DFT results

Pr2O2Se (space group P-3m1)
functional: r2SCAN
frequency ω of the strongest infrared-active mode: 327 1/cm
maximum IR mode intensity: 2154 km/mol
total integrated IR intensity: 3776 km/mol
maximum polar LO phonon wavenumber: 527 1/cm

N2 Nd4 Te3 (space group Pnma)
functional: r2SCAN+rVV10
√⟨u²⟩ per Cartesian component for Nd at 0 K: 0.036 Å
√⟨u²⟩ per Cartesian component for N at 0 K: 0.056 Å
√⟨u²⟩ per Cartesian component for Te at 0 K: 0.040 Å

B1 Ba1 F6 In1 (space group P1)
functional: HSE06
optical permittivity ε_opt: 2.50
refr. index: 1.58
birefringence: 0.026
reflectivity below the band gap: 0.051
electronic polarizability: 11.5 Å³ per formula unit

2H-PbI2
functional: r2SCAN+rVV10
shortest Pb–I bond length: 3.24 Å

CaGeSeO6 (space group P312)
functional: r2SCAN
remark: signs depend on the cell's orientation
second-order NLO tensor element d22: -1.26 pm/V

Ag1 In3 Sb2 Te2 (space group P-4m2), for T = 600 K
functional: r2SCAN+rVV10
intragranular κ_lat along the a axis (grain size 100 nm): 0.95 W/(m·K)
b-axis lattice thermal conductivity of a single 100 nm grain: 0.95 W/(m·K)
intragranular κ_lat along the c axis (grain size 100 nm): 0.55 W/(m·K)

Bi2 S1 Te2 (space group R3m)
functional: r2SCAN+rVV10 and r2SCAN
longitudinal e_max: 1.01 C m⁻²
maximum longitudinal piezoelectric strain coefficient: 34.1 pC/N
maximum shear piezoelectric charge constant: 64.1 pC/N
magnitude of the piezoelectric charge constant under hydrostatic pressure: 19.7 pC/N
maximum g33 over all directions: 120 mV m/N
(k_t²)_max: 8.1 %

Mg2 N4 W1 Zn1 (space group I-42m), p-type conduction
functional: r2SCAN + spin-orbit coupling
peak relaxation-time-normalized power factor at 300 K: 27 ×10¹⁰ W/(m K² s)
peak relaxation-time-normalized power factor at 600 K: 52 ×10¹⁰ W/(m K² s)
peak relaxation-time-normalized power factor at 900 K: 62 ×10¹⁰ W/(m K² s)

SnSb2Te4 (space group R-3m)
functional: r2SCAN and r2SCAN+rVV10
optical permittivity ε_opt: 41.1
ε_ionic: 244
refr. index: 6.41
birefringence: 1.352
reflectivity below the band gap: 0.533
electronic polarizability: 50.5 Å³ per formula unit

Mg2 Mn1 O4 Zn1 (space group I-42m), for T = 300 K
functional: r2SCAN+U
size of cubic forces relative to harmonic forces in per cent for classical thermal motion: 20
% of heat-carrying phonon scattering from 4ph processes: 7
Wigner coherence term as a percentage of total κL: 1

Fe1 Sb2 (space group Pnnm)
functional: r2SCAN
remark: without LO-TO splitting
highest optical phonon frequency at Γ: 268 1/cm
observed: highest zone-centre phonon = 276.9 cm⁻¹ (orthorhombic Pnnm, single crystal, 5 K, infrared reflectance)

NaC2O2 (space group P21/c)
functional: r2SCAN
remark: without LO-TO splitting
highest optical phonon frequency at Γ: 1827 1/cm

Ir2 S3 (space group Pbcn), p-type conduction
functional: HSE06 + spin-orbit coupling
Seebeck coefficient at 600 K and a carrier concentration of 1e+18 cm⁻³: 581 μV/K
Seebeck coefficient at 600 K and a carrier concentration of 1e+19 cm⁻³: 385 μV/K
Seebeck coefficient at 600 K and a carrier concentration of 1e+20 cm⁻³: 206 μV/K
Seebeck coefficient at 600 K and a carrier concentration of 1e+21 cm⁻³: 99 μV/K

B1 Cu1 Se2 (space group Pna2_1), for T = 600 K
functional: r2SCAN
upper cut-off frequency enclosing 50% of the integrated spectral thermal conductivity κ(ω): 41 1/cm
upper cut-off frequency enclosing 90% of the integrated spectral thermal conductivity κ(ω): 91 1/cm

Bi1 O7 Ti8 (space group Cmmm)
functional: r2SCAN
remark: has imaginary modes
frequency of the most unstable phonon mode: -12 1/cm

O6 Sc1 Sn1 Ta1 (space group P4_2nm)
functional: r2SCAN
phonon contribution to the Helmholtz free energy (T = 50 K): 70 meV per atom
phonon contribution to the Helmholtz free energy (T = 100 K): 68 meV per atom
phonon contribution to the Helmholtz free energy (T = 200 K): 61 meV per atom
phonon contribution to the Helmholtz free energy (T = 298 K): 46 meV per atom
phonon contribution to the Helmholtz free energy (T = 600 K): -36 meV per atom
phonon contribution to the Helmholtz free energy (T = 1000 K): -198 meV per atom

Cs1 Pd1 Te1 (space group C2/m), for T = 300 K
functional: r2SCAN+rVV10
median speed of the phonons responsible for heat conduction along the easiest heat-flow direction: 1.5 km s⁻¹
median τ of heat-carrying phonons along the κ_max direction: 4.7 ps

Fe1 S5 Th2 (space group C2/c)
functional: r2SCAN
V/N: 21.6 Å³ per atom

TiO2(B), for T = 300 K
functional: r2SCAN
intragranular κ_lat along the a axis (grain size 100 nm): 4.8 W/(m·K)
b-axis lattice thermal conductivity of a single 100 nm grain: 7.2 W/(m·K)
intragranular κ_lat along the c axis (grain size 100 nm): 4.3 W/(m·K)

As2 Ta1 (space group C2/m), p-type conduction
functional: HSE06 + spin-orbit coupling
peak relaxation-time-normalized power factor at 300 K: 13 ×10¹⁰ W/(m K² s)
peak relaxation-time-normalized power factor at 600 K: 26 ×10¹⁰ W/(m K² s)
peak relaxation-time-normalized power factor at 900 K: 36 ×10¹⁰ W/(m K² s)

C2 Er1 W1 (space group Pnma), p-type conduction
functional: r2SCAN + spin-orbit coupling
remark: The undoped crystal's own electrons and holes change the coefficient by 10 μV/K or more up to 10²¹ per cm³ at 300 K, up to 10²¹ at 600 K and up to 10²¹ at 900 K, and the second set's often at heavier doping and lower temperature too. Those values, of which some even have their sign reversed, hang on the overlap, and on giving electrons and holes the same relaxation time. r2SCAN can close a real gap
Seebeck coefficient at 600 K and a carrier concentration of 1e+18 cm⁻³: -3 μV/K
Seebeck coefficient at 600 K and a carrier concentration of 1e+19 cm⁻³: -3 μV/K
Seebeck coefficient at 600 K and a carrier concentration of 1e+20 cm⁻³: -3 μV/K
Seebeck coefficient at 600 K and a carrier concentration of 1e+21 cm⁻³: -5 μV/K

ordered Cd0.25Zn0.75Se (space group Amm2)
functional: r2SCAN and r2SCAN+rVV10
remark: signs depend on the cell's orientation
EO coefficient r42: -2.73 pm/V
EO coefficient r23: -2.72 pm/V
EO coefficient r51: 2.63 pm/V
EO coefficient r13: 2.44 pm/V
EO coefficient r33: -0.20 pm/V

Ba1 Ni1 Sn3 (space group I4mm)
functional: PBEsol + spin-orbit coupling
electron–phonon coupling constant λ: 0.27
percentage of the electron-phonon coupling constant λ from the three lowest branches: 25 %
superconducting transition temperature: 0.00 K
Tc (anisotropic): 0.00 K
electronic specific heat coefficient γ including electron-phonon enhancement: 5.4 mJ/(K² mol of formula units)
total DOS at the Fermi level (both spins): 0.36 per eV per atom

melilite-type Ca2ZnGe2O7, p-type conduction
functional: r2SCAN + spin-orbit coupling
peak relaxation-time-normalized power factor at 300 K: 15 ×10¹⁰ W/(m K² s)
peak relaxation-time-normalized power factor at 600 K: 16 ×10¹⁰ W/(m K² s)
peak relaxation-time-normalized power factor at 900 K: 16 ×10¹⁰ W/(m K² s)